{"compound": "Cr3 O12 Rb1 Tl2", "space_group": "C2/m", "method": "r2SCAN+rVV10", "energy of formation [eV per atom]": -1.7}
{"compound": "Sr2Cu2Cl", "space_group": "P-6m2", "method": "r2SCAN", "energy of formation [eV per atom]": -0.9}
{"compound": "lautite (CuAsS)", "method": "r2SCAN+rVV10", "energy of formation [eV per atom]": -0.2, "measured": "formation enthalpy = -64.11 kJ/mol (298 K, EMF with Cu+ solid electrolyte)"}
{"compound": "As2 O6 Sr1", "space_group": "P-31m", "method": "r2SCAN+rVV10", "energy of formation [eV per atom]": -2.0}
{"compound": "Zn2TiO4 (zinc orthotitanate)", "space_group": "P4122", "method": "r2SCAN", "energy of formation [eV per atom]": -2.4, "measured": "formation enthalpy = -1649.8 kJ/mol (tetragonal, 298 K)"}
{"compound": "KICl4", "space_group": "I4/mcm", "method": "r2SCAN+rVV10", "energy of formation [eV per atom]": -1.1, "measured": "KICl4 (monoclinic, H0_10, P21/c): formation enthalpy = -570 kJ/mol, or -0.985 eV/atom (298 K)"}
{"compound": "PbSnS2", "space_group": "Pmc21", "method": "r2SCAN+rVV10", "energy of formation [eV per atom]": -0.6}
{"compound": "Ag2 O6 Te1 Zr1", "space_group": "R-3", "method": "r2SCAN", "energy of formation [eV per atom]": -1.6}
{"compound": "Cs2 S1 Se1 Te1", "space_group": "P21", "method": "r2SCAN+rVV10", "energy of formation [eV per atom]": -1.0}
{"compound": "Ca1 I3 Rb1", "space_group": "Pnma", "method": "r2SCAN", "energy of formation [eV per atom]": -1.8}
{"compound": "HfZrO4 (HZO)", "space_group": "P-1", "method": "r2SCAN", "energy of formation [eV per atom]": -3.8}
{"compound": "Al1 Br2 Sc1 Se2", "space_group": "P-3m1", "method": "r2SCAN+D4", "energy of formation [eV per atom]": -1.5}
{"compound": "Ag1 Tl1", "space_group": "Pm-3m", "method": "r2SCAN", "energy of formation [eV per atom]": 0.2}
{"compound": "As1 Sb1 Si1 Zn1", "space_group": "Cc", "method": "HSE06", "energy of formation [eV per atom]": -0.1}
{"compound": "Ga1 O2 Tl1", "space_group": "R32", "method": "r2SCAN", "energy of formation [eV per atom]": -1.6}
{"compound": "MnGe3Se4", "space_group": "R3m", "method": "r2SCAN+rVV10", "energy of formation [eV per atom]": -0.4}